Calculated properties

Within r²SCAN+rVV10, CdNa₂S₂(141) (Ibam) is found to have a surface energy γ of 0.5 J/m². Within r²SCAN+rVV10, WLa₆O₁₂ (R3̄) is found to have an elastic shear modulus of 55.1 GPa and a Young's modulus E of 146 GPa. HgGd₂S₄ (Fd3̄m) was studied in r²SCAN, where its calculated density equals 5.82 g/cm^3, its E_compound − E_competing phases equals 37 meV atom⁻¹ and its cohesive energy of the solid equals 4.62 eV atom⁻¹. Within r²SCAN, Mo₂Nb₃Ta₂ (R3̄m) is found to have a heat of formation of -0.1 eV atom⁻¹. HfCaLi₂F₈ (I4̄) was studied in HSE, where its calculated Eg equals 9.5 eV. Ti₂HfN₃ (P3̄m1) was studied in r²SCAN, where its calculated density equals 8.55 g/cm^3, its E_compound − E_competing phases equals 37 meV atom⁻¹, its cohesive energy of the solid equals 6.91 eV atom⁻¹ and its total DOS at the Fermi energy equals 0.35 per eV per atom. Within r²SCAN+rVV10, In₅As₃Se₃ (Pmm2) is found to have a donor level depth EC − ED (hydrogenic model) of 6.1 meV, an effective donor Bohr radius aD of 89.7 Å and a static dielectric constant for point-charge screening of 13.1. Within HSE, ZnHoCsSe₃ (Cmcm) is found to have a mean atomic volume of 31 Å3/atom. Measurements on it find a volume of 29.64 Å³/atom (153 K, diffraction). AlInS₃ (P6₁) was studied in HSE, where its mean atomic volume equals 24 Å3/atom. Neutral Vac_O in VTaO₄ (I4₁md) was studied in r²SCAN, where its total magnetic moment change ΔM upon vacancy formation equals 2 μ_B. Within r²SCAN, ReCrTa₂(110) (Fm3̄m) (treated as non-magnetic) is found to have a work function Φ of 4.7 eV. Within r²SCAN, AlW₂Si₃(102) (P4mm) is found to have a surface energy γ of 2.4 J/m².